1. LiNbO3-type InFeO3, -1% biaxial strain in the (11-20) plane: SevenNet-l3i5 (machine-learned potential) (remark: not the ground state) V/N 11.7 Å^3/atom; vs experiment: unstrained InFeO3 (P63/mmc): volume = 11.67 Å³/atom (296 K, diffraction)
2. AuAlN2 (R3m): DFT (PBEsol) V/N 12.3 Å^3/atom
3. Ga3B2NP4 (R3m): DFT (PBEsol) V/N 14.8 Å^3/atom
4. rhombohedral BiFeO3 (R3c): PET-OMat-S (machine-learned potential) (remark: not the ground state) V/N 12.9 Å^3/atom; vs experiment: volume = 12.46 Å³/atom (298 K, diffraction)
5. NaBiSn2O6 (P4/mmm): WC V/N 13.5 Å^3/atom
6. Ta6CN2 (P-31c): PET-OMat-S (machine-learned potential) V/N 13.6 Å^3/atom
7. GeSi2N4 (Cc), -2% biaxial strain in the (001) plane: PET-OMAD-S (machine-learned potential) V/N 9.9 Å^3/atom
8. rock-salt NaF (Fm-3m): MACE-MPA-0 (machine-learned potential) V/N 13.3 Å^3/atom; vs experiment: volume = 12.44 Å³/atom (303 K, diffraction)